DFT results

tetragonal AuCoBa2N (P4/mmm), at 3 GPa
functional: r²SCAN
lowest zone-center optical phonon frequency (negative if imaginary): 34.64 cm^-1

tetragonal ZnRhSc2 (P4/mmm)
functional: r²SCAN
remark: doubtful
⟨vF⟩: 4.316 10⁵ m/s

rhombohedral Sr2SCl2 (R-3m)
functional: HSE06+D3(BJ)
calculated minimum vertical band gap: 5.230 eV

tetragonal GaAg5Ca (I-4m2)
functional: PET-OMAD-S (machine-learned potential)
bulk modulus K: 81 GPa

orthorhombic Ta2O5 (Cmmm), at 4.5 GPa
functional: DFT-LDA
volume per atom: 13.3 Å³/atom
experiment: Ta2O5 (Pmmm) at ambient pressure: volume = 12.73 Å³/atom (diffraction)

tetragonal MnCs2F2Cl4 (I4/mmm)
functional: rMS-RPBEl
volume per atom: 33.9 Å³/atom

tetragonal PdTiZr (P4/nmm), +1.6% biaxial strain in the (001) plane
functional: MACE-MPA-0 (machine-learned potential)
lowest zone-center optical phonon frequency (negative if imaginary): 78.13 cm^-1

tetragonal Sn2Rh (I4/mcm), +1% biaxial strain in the (001) plane
functional: r²SCAN
strain perpendicular to the (001) plane: -0.719 %

rhombohedral HfHgCl6 (R-3), +1.5% uniaxial strain along [0001]
functional: GGA-PBEsol
strain energy: 0.614 meV per atom
σ (uniaxial, tension positive): 0.525 GPa

tetragonal VTlCs2Se4 (I-42m), at 2 GPa
functional: DD-r2SCANH
calculated minimum vertical band gap: 2.692 eV

Rb2NbSeCl5 (I4mm)
functional: r2SCAN+D3(BJ)-ATM
low-frequency dielectric constant: 7.7

orthorhombic CuBiO4 (Cmmm), +0.5% biaxial strain in the (001) plane
functional: r²SCAN
d_max from O to its first coordination shell: 2.372 Å
strain perpendicular to the (001) plane: -0.410 %

trigonal V2SnSrO8 (P-3m1)
functional: HSE06+BSE
exciton binding energy (lowest direct state): 2.072 eV
E_opt (first bright exciton): 3.485 eV
refractive index n at 589 nm with electron-hole interaction: 1.923

orthorhombic Bi2GeO5 (Cmc21), +1% biaxial strain in the (001) plane
functional: r2SCAN+rVV10
strain energy: 1.758 meV per atom
avg. in-plane stress (+ = tension): 1.927 GPa

cubic Fe2LaSrO6 (Fm-3m)
functional: HSE
DOS near EF (about ±0.4 eV): 0.083 states/eV per atom
spin polarization around the Fermi energy: 99.98 %
GH: 92.95 GPa
Young's modulus (Voigt–Reuss–Hill average): 238.6 GPa
highest zone-center phonon frequency of the computed cell: 673.6 cm^-1
max. atomic spin moment ms: 3.906 μB

CaHfF6 (Fm-3m)
functional: r²SCAN
low-frequency dielectric constant: 5.2